According to MACE-MPA-0 (machine-learned potential), CuSbSe2 (R3m) has a volume per atom of 26.8 Å^3/atom. At the GFN1-xTB (tight binding) level, Ga2PAs (P3m1) (P3m1 order with 33% unlike pairs) shows a volume per atom of 23.2 Å^3/atom. According to PBE, RbKCd2F6 (Fm-3m) has a volume per atom of 18.0 Å^3/atom. At the revTPSS level, Sn3C2Ge (P6_3mc) shows a volume per atom of 19.8 Å^3/atom. According to PBEsol, Pt2GeSi (Pmc2_1) (+0.75% uniaxial strain along [010]) has a volume per atom of 15.8 Å^3/atom. At the PET-MAD-S 1.6 (machine-learned potential) level, WRu2 (Fd-3m) shows a volume per atom of 14.7 Å^3/atom. At the EAM (force field) level, PtCu2 (P-3m1) shows a volume per atom of 12.4 Å^3/atom. At the MACE-MPA-0 (machine-learned potential) level, Cs2AgSbI6 (P4/mmm) (-2.25% uniaxial strain along [110]) shows a volume per atom of 45.6 Å^3/atom. At the PBEsol level, LuScTa2O8 (Cm) shows a volume per atom of 12.8 Å^3/atom. According to rev-vdW-DF2, AlBNP (P-6m2) has a volume per atom of 14.9 Å^3/atom. According to MACE-MPA-0 (machine-learned potential), B2 CoAl has a volume per atom of 11.6 Å^3/atom. At the LDA level, B1 ZrC shows a volume per atom of 12.5 Å^3/atom. Experimentally, it has a volume of 12.98 Å³/atom (298 K, diffraction). According to GFN1-xTB (tight binding), Co2NiSi6 (Cmmm) has a volume per atom of 14.0 Å^3/atom. According to PBEsol, BiSi2NbO8 (I-4m2) (+0.75% uniaxial strain along [001]) has a volume per atom of 11.8 Å^3/atom. According to PET-MAD-S 1.6 (machine-learned potential), cubic LaAlO3 (Pm-3m) (+3% biaxial strain in the (111) plane) has a volume per atom of 11.3 Å^3/atom. In the lab, unstrained LaAlO3 (Pm-3m) shows a volume of 11.11 Å³/atom (diffraction). At the LAK level, fcc Ga shows a volume per atom of 18.5 Å^3/atom. When Ga (Cmcm) is measured, the volume is 18.68 Å³/atom (257 K, diffraction).